Simulation summary

crystal & symmetry & case & functional & remark & result & experiment \\
\hline
tetragonal Al1 In8 & No. 139 & - & mBEEF & - & volume 24.9 Å³/atom & - \\
hexagonal Te4 Ti3 & No. 176 & at the lattice parameters of Sb$_3$Te$_4$ & DFT (PBEsol) & - & density of states within about 0.4 eV of the Fermi level 1.085 states/eV per atom & - \\
monoclinic Au4 Hf1 Sc1 & No. 12 & - & AM05 & doubtful: it includes the strain energy of another functional's geometry & formation energy -0.72 eV/atom & - \\
K2PdF3Cl & Amm2 & - & hybrid DFT (HSE06) & - & calculated smallest direct gap 3.514 eV; median energy of the optical transitions 12.03 eV & - \\
monoclinic Al2 As1 In3 N2 P2 & No. 6 & +1% [001] uniaxial strain & DFT (r2SCAN) & - & longest distance from Al to its first shell of neighbours 2.491 Å; mean transverse strain -0.251 % & - \\
hexagonal La2O3 & P-3m1 & +1% uniaxial strain along [11-20] & DFT (PBEsol) & without LO-TO splitting & highest zone-center phonon frequency 439 cm-1 & unstrained La2O3 (P-3m1): highest zone-centre phonon 408 cm⁻¹ (single crystal, Raman spectroscopy) \\
tetragonal Mg1 Nb1 Pt2 & No. 123 & - & SCAN+rVV10 & - & density of states within about 0.2 eV of the Fermi level 0.325 states/eV per atom & - \\
monoclinic CH$_5$NO$_2$ & No. 7 & 1 GPa & rVV10 & - & volume 8.3 Å³/atom & - \\
La2NiO4 & I4/mmm & - & DFT-LDA & doubtful: the gap is so narrow that the bands may be crossed or inverted & calculated band gap 0.08 eV & band gap 4.0 eV (K2NiF4 type) \\
tetragonal Ge3 Sr1 Zn4 & No. 123 & - & DFT (PBEsol) & - & bulk modulus 67 GPa & - \\
HfTi2Ta2N5 & R-3m & on the lattice of HfTi2Mo2N5 & DFT (PBEsol) & doubtful & density of states within about 0.2 eV of the Fermi level 0.352 states/eV per atom & - \\
cubic Ca1 O6 P1 Ra1 Sc1 & No. 216 & at the lattice parameters of RaCaScSbO$_6$ & hybrid DFT (HSE06) & - & mean distance to the nearest neighbour 2.069 Å; mean distance from the P site to its 6 nearest neighbours 1.805 Å & - \\
orthorhombic S2 Sc2 Te1 & No. 71 & -1.5% (001) biaxial strain & DFT (PBEsol) & - & volume 23.6 Å³/atom & - \\
C8H28F6N2O4V2 & P-1 & - & r2SCAN+D3(BJ) & - & lattice constant a 6.893 Å; lattice constant b 8.008 Å; lattice constant c 8.934 Å; density 1.682 g/cm³; mean distance to the nearest neighbour 1.209 Å; shortest distance from H to its first shell of neighbours 0.985 Å & a = 7.012, b = 8.119, c = 9.047 Å (single crystal, single-crystal X-ray diffraction, on the paper's own axes) \\
Bi2Si3O9 & P63/m & +0.75% biaxial strain in the (10-10) plane & WC & - & calculated band gap 3.52 eV & - \\
tetragonal C1 Ge1 Sn2 & No. 122 & - & BEEF-vdW & - & formation energy 0.52 eV/atom & - \\
MoAu3 & R-3m & - & HSEsol & doubtful & density of states within about 0.2 eV of the Fermi level 0.539 states/eV per atom & - \\
tetragonal Ag2 Cu1 Fe1 O8 P2 & No. 81 & +3% [001] uniaxial strain & hybrid DFT (HSE06) & doubtful: it relaxed to a cell whose proportions differ from the given one's by over 8% & calculated band gap 1.41 eV & - \\
C4H9N7 & P21/m & at 2 GPa & r2SCAN+rVV10 & - & calculated smallest direct gap 5.195 eV & - \\
tetragonal Ni5 P1 Tl1 & No. 123 & - & DFT (PBEsol) & - & density of states within about 0.2 eV of the Fermi level 0.255 states/eV per atom; shear modulus (Hill average) 75.10 GPa; Young's modulus (Hill average) 199.0 GPa; elastic constant C11 275.9 GPa; elastic constant C12 168.4 GPa; elastic constant C13 132.1 GPa & - \\
wurtzite HgTe & - & - & optB88-vdW & - & bulk modulus 35 GPa & HgTe (F-43m): bulk modulus 42.2 GPa (quoted from Landolt-Börnstein) \\
trigonal F6 Mo1 & No. 162 & 0.5 GPa & r2SCAN+D3(BJ) & - & volume 13.2 Å³/atom & F6 Mo1 (Pnma) at ambient pressure: volume 14.21 Å³/atom (diffraction) \\
Cs2LiInCl6 & Fm-3m & - & DFT (r2SCAN) & - & calculated band gap 3.53 eV & - \\
cubic Ca1 Cu1 & No. 221 & at the lattice parameters of CaZn & PET-OMAD-S (machine-learned potential) & - & shear modulus (Hill average) 16.80 GPa; Young's modulus (Hill average) 42.01 GPa; elastic constant C11 49.19 GPa; elastic constant C12 17.45 GPa; elastic constant C44 17.45 GPa; Poisson's ratio (Hill average) 0.250 & - \\
tetragonal Al1 Cd2 Cu1 Te4 & No. 121 & - & hybrid DFT (HSE06) & - & volume 31.3 Å³/atom & - \\
triclinic C$_4$H$_5$N$_3$O$_5$ & No. 2 & -1.2% (001) biaxial strain & r2SCAN+D3(BJ) & - & lattice constant a 6.099 Å; lattice constant b 6.759 Å; lattice constant c 8.266 Å; density 1.844 g/cm³; mean distance to the nearest neighbour 1.137 Å; shortest distance from N to its first shell of neighbours 1.031 Å & C4H5N3O5 (P-1): a = 6.302, b = 6.923, c = 8.233 Å (single crystal, 170 K, single-crystal X-ray diffraction, on the paper's own axes) \\
monoclinic Ge2 Rb2 Se5 & No. 14 & - & hybrid DFT (HSE06) & - & volume 36.5 Å³/atom & - \\
cubic Au2 Pb1 Sn3 & No. 224 & - & SCAN+rVV10 & doubtful & density of states within about 0.4 eV of the Fermi level 0.541 states/eV per atom & - \\
monoclinic Bi1 Cd1 Tl3 & No. 11 & - & SevenNet-l3i5 (machine-learned potential) & without LO-TO splitting & highest zone-center phonon frequency 72 cm-1 & - \\
tetragonal Pt1 W8 & No. 139 & - & rMS-RPBEl & - & density of states within about 0.2 eV of the Fermi level 0.770 states/eV per atom & - \\
CrRuPd6 & P4/mmm & - & PBEsol+DMFT & - & largest lasting moment of a d shell in the paramagnet 4.112 μB; largest instantaneous moment of a d shell 4.239 μB & - \\
rhombohedral Se2 Sn1 & No. 166 & - & DFT-LDA & doubtful: it relaxed to a cell whose proportions differ from the given one's by over 8% & elastic constant C13 21.29 GPa; elastic constant C33 30.67 GPa; elastic constant C44 10.12 GPa; Poisson's ratio (Hill average) 0.286 & - \\